DFT (LDA) run on Ni3Ga [Pm-3m] finished: density of states within about 0.2 eV of the Fermi level = 1.075 states/eV per atom, mean Fermi velocity = 2.118 10⁵ m/s, spin polarisation near the Fermi level = -33.87 %, largest spin moment on one atom = 0.243 μB
optB86b-vdW run on CoRu2 [Fm-3m] finished: density of states within about 0.2 eV of the Fermi level = 1.543 states/eV per atom, mean Fermi velocity = 3.101 10⁵ m/s, spin polarisation near the Fermi level = -15.90 %, largest spin moment on one atom = 0.932 μB
DFT (r2SCAN) run on SrCu2Ga [R-3m], uniaxial [0001] strain of +0.5% finished: volume = 20.9 Å³ per atom [expt.: unstrained SrCu2Ga (R-3m): volume 20.96 Å³/atom (diffraction)]
GLLB-SC run on InGaO3 [Cm] finished: mean electron mass = 0.27 electron masses
PBE+D3(BJ) run on Mo4S6SeTe [Pm] finished: shortest distance from Mo to its first shell of neighbours = 2.393 Å, longest distance from Mo to its first shell of neighbours = 2.700 Å
DFT-PBEsol run on ScCd2InO5 [P63/mmc] (remark: doubtful) finished: static permittivity = 30.9
PBE+D3(BJ) run on VW2MoS8 [P3m1], same cell size and shape as TaW2MoS8 finished: mean distance to the nearest neighbour = 2.400 Å, mean distance from the V site to its 6 nearest neighbours = 2.361 Å
SevenNet-0 (machine-learned potential) run on CuScGaC2 [P-4m2] finished: shear modulus (Hill average) = 38.90 GPa, Young's modulus (Hill average) = 107.2 GPa, elastic constant C11 = 186.9 GPa, elastic constant C12 = 166.1 GPa, elastic constant C13 = 93.62 GPa, elastic constant C33 = 239.6 GPa
HSE06@PBE run on Sb2SeTe2, free-standing 2D crystal, uniaxial ε = +2% along the shortest lattice translation finished: calculated band gap = 0.92 eV
DFT (r2SCAN) run on Sn2ZrTiO6 [P4mm] finished: volume = 13.7 Å³ per atom
PBEsol+D3(BJ)-ATM run on thorianite (thorium oxide), +1% equibiaxial strain in (001) finished: volume = 14.3 Å³ per atom [expt.: unstrained ThO2 (Fm-3m): volume 14.63 Å³/atom (diffraction)]
PET-MAD-S 1.6+D3(BJ) (machine-learned potential) run on Li3BiTe3 [R3c] finished: bulk modulus = 20 GPa
GFN1-xTB (tight binding) run on ordered W0.25Mo0.75S2 [P-6m2] (remark: doubtful: it relaxed to a cell whose proportions differ from the given one's by over 8%) finished: mean electron mass = 0.90 electron masses
SevenNet-l3i5 (machine-learned potential) run on bcc tin [Im-3m] finished: volume = 27.9 Å³ per atom [expt.: Sn (I41/amd): volume 27.05 Å³/atom (diffraction)]
PET-OMat-S (machine-learned potential) run on InGa3N3As [Cm] finished: bulk modulus = 106 GPa
DFT-PBEsol run on ordered Zr0.25Hf0.75Si [Pmmm] finished: density = 8.961 g/cm³, mean distance to the nearest neighbour = 2.713 Å, lattice constant a = 3.860 Å, lattice constant b = 4.640 Å, lattice constant c = 7.646 Å, mean distance from the Hf site to its first shell of neighbours = 2.906 Å
PBE+D3 run on calcium nitride chloride [P-3m1] finished: volume = 19.2 Å³ per atom
SevenNet-l3i5 (machine-learned potential) run on NaCuF2 [P4/mmm] finished: shear modulus (Hill average) = 14.07 GPa, Young's modulus (Hill average) = 39.29 GPa, elastic constant C11 = 73.76 GPa, elastic constant C12 = 60.03 GPa, elastic constant C13 = 49.73 GPa, elastic constant C33 = 101.4 GPa
DFT-PBEsol run on InBi [P63mc] (remark: doubtful) finished: density of states within about 0.2 eV of the Fermi level = 0.050 states/eV per atom
DFT (LDA) run on MgFeO2 [Pmmm], +1% equibiaxial strain in (001) (remark: doubtful) finished: density of states within about 0.4 eV of the Fermi level = 0.701 states/eV per atom
DFT-PBE run on L12-ordered Fe3Pt, at p = 3 GPa finished: net moment = 2.09 μB per atom [expt.: Fe3Pt (Cu3Au (L1_2) type, ordered, Pm-3m) at ambient pressure: saturation moment per atom 2.2 μB (extrapolated to 0 K, magnetization)]
AM05 run on calcite-type AlBO3 [R-3c] finished: volume = 8.0 Å³ per atom [expt.: volume 7.91 Å³/atom (diffraction)]
r²SCAN+rVV10 run on antimony(III) oxyfluoride [P2_1/c] finished: calculated band gap = 3.31 eV
GFN1-xTB (tight binding) run on B4N3P [P-6m2] (remark: doubtful: it relaxed to a cell whose proportions differ from the given one's by over 8%; without LO-TO splitting) finished: top optical phonon = 1801 cm⁻¹